First-principles data

Q: What does SCAN+rVV10 give for Al6Mn3NbV2 (Imm2, no. 44)?
A: The ΔE_mix vs. F-43m VMnAl2 and F-43m NbMnAl2 is 4.117 meV per atom.

As measured, unstrained SiC (4H, P63mc) has a band gap of 3.28 eV.
Q: What does HSE06 give for SiC (P3m1) (+3% biaxial strain in the (11-20) plane)?
A: The computed band gap E_g is 2.35 eV.

Q: What does r²SCAN+SOC give for Ti2NbMo3N6 (R3)?
A: The near-Fermi-level density of states (DOS, window half-width ≈ 0.4 eV) is 0.342 states/eV per atom.

Task: estimate the r2SCAN result for Ca2LiNSe (P4/mmm, no. 123) (lattice parameters set to LiCa2NTe values).
Answer: average nearest-neighbor distance ⟨d_NN⟩ 2.480 Å and mean bond length between the Se site and its 12 nearest neighbours 3.315 Å

Measurements on unstrained ZnS (4H, P63mc) find a band gap of 3.85 eV.
Q: What does B1WC give for 4H-ZnS (P63mc) (+2.4% uniaxial strain along [11-20])?
A: The computed smallest direct gap is 3.148 eV.

Q: What does PET-OMat-S (machine-learned potential) give for Ir2MgTa (I4/mmm, no. 139)?
A: The frequency of the lowest Γ-point optical mode (negative values denote imaginary frequencies) is 115.3 cm⁻¹.

Task: estimate the r2SCAN result for MoWIrNi (Fmmm).
Answer: average distance between W and its 12 nearest neighbours 2.706 Å

Task: estimate the PBEsol result for CoGe2IrLu (I-4m2, no. 119).
Answer: near-Fermi-level density of states (DOS, window half-width ≈ 0.2 eV) 0.429 states/eV per atom

Task: estimate the r2SCAN result for LaO3Y (P-3m1, no. 164) (uniaxial strain ε = +1% along [0001]).
Answer: strain energy 0.430 meV per atom and σ (uniaxial, tension positive) 1.103 GPa

Q: What does rVV10 give for CdMgS3Zn (P3m1, no. 156)?
A: The electron effective mass m* is 0.17 m_0.

Q: What does SevenNet-l3i5 (machine-learned potential) give for KLu2NbO6 (C2/m)?
A: The ΔH_f is -3.02 eV/atom.

Task: estimate the PET-OMat-S (machine-learned potential) result for AgAl4CuIr2 (C222, no. 21).
Answer: ΔH_f -0.59 eV/atom

Q: What does rSCAN give for AgHfIrSc (F-43m, no. 216)?
A: The atomic volume is 18.2 Å³/atom.

Task: estimate the LDA result for Br6In2NaY (R3, no. 146).
Answer: atomic volume 30.7 Å³/atom

Q: What does PBEsol give for Ba3SrZn4In4 (Pm)?
A: The atomic volume is 27.4 Å³/atom.

Task: estimate the PBEsol result for AgCu3Rh2 (P4/mmm, no. 123) (lattice parameters set to Rh2AgZn3 values).
Answer: orientation-averaged ρλ product 10.44 10⁻¹⁶ Ω m², basal-plane ρλ 9.202 10⁻¹⁶ Ω m² and product of resistivity and electron mean free path along the c direction 14.28 10⁻¹⁶ Ω m²

Q: What does OFR2 give for CdGeBi2 (I-42d)?
A: The computed band gap E_g is 0.00 eV.

Q: What does Hartree-Fock give for gamma-Ni2O4Si (-0.8% biaxial strain parallel to (110))?
A: The frequency of the lowest Γ-point optical mode (negative values denote imaginary frequencies) is 163.6 cm⁻¹.

Q: What does r2SCAN give for NiAgTe (P4/nmm)?
A: The near-Fermi-level density of states (DOS, window half-width ≈ 0.2 eV) is 0.540 states/eV per atom, the ħω_p (directional average) is 4.159 eV, the intraband plasma frequency ω_p (E ∥ ab) is 4.395 eV, the intraband plasma energy for polarisation parallel to the c axis is 3.643 eV, the orientation-averaged ρλ product is 14.20 10⁻¹⁶ Ω m² and the basal-plane ρλ is 12.84 10⁻¹⁶ Ω m².

Q: What does HSE06 give for hexagonal GeSb4Te7?
A: The computed smallest direct gap is 0.554 eV.

Q: What does PET-OMAD-S (machine-learned potential) give for CCa2Ge2Os2 (C2/m, no. 12) (applied [010]–[001] shear of +3.6%)?
A: The frequency of the lowest Γ-point optical mode (negative values denote imaginary frequencies) is 98.67 cm⁻¹.

When CaTe (Fm-3m) at ambient pressure is measured, the volume is 31.93 Å³/atom (diffraction).
Task: estimate the r2SCAN result for CaTe (P63/mmc) (at 1.5 GPa).
Answer: atomic volume 31.7 Å³/atom

Q: What does AM05 give for AgLaSb2 (P4/nmm, no. 129)?
A: The near-Fermi-level density of states (DOS, window half-width ≈ 0.2 eV) is 0.241 states/eV per atom.

Task: estimate the r2SCAN result for Mo2P4TaW (Pmm2, no. 25).
Answer: computed band gap E_g 0.00 eV